With r²SCAN+D3, we obtain for CsLu7Se11 [Cmce] an E_form of -2.1 eV atom⁻¹. With optB86b-vdW, we obtain for tetragonal CsPb2Br5 an E_form of -1.2 eV atom⁻¹. Experiment gives CoS2 (Pa-3) a formation enthalpy of -150.9 kJ/mol (cattierite, 298 K). Calculations on CoS2 [Pa-3] with revPBE+D3 yield an E_form of -0.6 eV atom⁻¹. With vdW-DF3-opt2, we obtain for KSb5S8 [No. 7] an E_form of -0.5 eV atom⁻¹. With DFT-LDA, we obtain for NaCrSi2O6 [C2/c] an E_form of -2.8 eV atom⁻¹. Experimentally, Ni2P (P-62m) has a formation enthalpy of -44 kcal/mol (298 K). Calculations on hexagonal Ni2P with BEEF-vdW, with its ensemble's spread yield an E_form of -0.4 eV atom⁻¹. With vdW-DF-cx, we obtain for IrSi3 [No. 186] an E_form of 0.1 eV atom⁻¹. When Bi4GeTe7 (P-3m1) is measured, the formation enthalpy is -231.7 kJ/mol, or -0.2001 eV/atom (powder, 298 K, EMF of concentration cells). With DFT (r2SCAN), we obtain for Bi4GeTe7 [No. 164] an E_form of -0.2 eV atom⁻¹. In the lab, BaTiO3 (P4mm) shows a formation enthalpy of -394.8 kcal/mol. With DFT (PBEsol), we obtain for cubic BaTiO3 an E_form of -3.2 eV atom⁻¹. As measured, RhGa (Pm-3m) has a formation enthalpy of -146.4 kJ/mol, or -0.7587 eV/atom (powder, high-temperature direct synthesis calorimetry). Calculations on B2 RhGa [No. 221] with PBE0 yield an E_form of -1.0 eV atom⁻¹. Experiment gives ZrAl3 (I4/mmm) a formation enthalpy of -196 kJ/mol, or -0.5079 eV/atom (Knudsen effusion). With r²SCAN+D4, we obtain for D023 ZrAl3 [No. 139] an E_form of -0.5 eV atom⁻¹. With DFT (r2SCAN), we obtain for YbP [No. 225] an E_form of -1.4 eV atom⁻¹. With RPBE, we obtain for Fe2CoGa [No. 216] an E_form of -0.1 eV atom⁻¹. As measured, AlI3 (P21/c) has a formation enthalpy of -303 kJ/mol, or -0.785 eV per atom (at 298 K). Calculations on AlI3 [No. 14] with HSE06, corrected for spin-orbit coupling yield an E_form of -0.8 eV atom⁻¹. Measurements on NaClO3 (P213) find a formation enthalpy of -84.8 kcal/mol. With BEEF-vdW, we obtain for NaClO3 [No. 198] an E_form of -0.7 eV atom⁻¹. In the lab, ReCl3 (R-3m) shows a formation enthalpy of -264 kJ/mol (298 K). Calculations on ReCl3 [No. 166] with DFT (r2SCAN) (remark: it relaxed far from the starting structure) yield an E_form of -0.9 eV atom⁻¹. With B3LYP, we obtain for Ag6Mo10O33 [No. 2] (remark: it relaxed far from the starting structure) an E_form of -1.8 eV atom⁻¹. As measured, Ge3N4 (phase not stated) has a formation enthalpy of -15.1 kcal/mol, or -0.0935 eV/atom (298 K). Calculations on gamma-Ge3N4 [Fd-3m] with optB88-vdW yield an E_form of 0.0 eV atom⁻¹. With BLYP, we obtain for GdMnO3 [No. 62] an E_form of -2.7 eV atom⁻¹. Experimentally, Cr2O3 (R-3c) has a formation enthalpy of -1134.7 kJ/mol (eskolaite, 298 K). Calculations on Cr2O3 [R-3c] with PET-OMATPES (a learned potential that was trained on r²SCAN), at its own relaxed structure and not DFT's yield an E_form of -2.5 eV atom⁻¹. Experimentally, LiZnN (F-43m) has a formation enthalpy of -137 kJ/mol (powder, high-temperature oxide melt drop solution calorimetry). Calculations on LiZnN [No. 216] with DFT-LDA yield an E_form of -0.5 eV atom⁻¹. Experiment gives ZnSiP2 (I-42d) a formation enthalpy of -123.9 kJ/mol, or -0.321 eV/atom. Calculations on chalcopyrite ZnSiP2 with r²SCAN+rVV10 yield an E_form of -0.4 eV atom⁻¹. In the lab, NaNO2 (Imm2) shows a formation enthalpy of -359 kJ/mol (rhombic, 298 K). With vdW-DF3-opt2, we obtain for NaNO2 [No. 44] an E_form of -1.0 eV atom⁻¹. With vdW-DF3-opt2, we obtain for hexagonal FeGe [No. 191] an E_form of -0.1 eV atom⁻¹.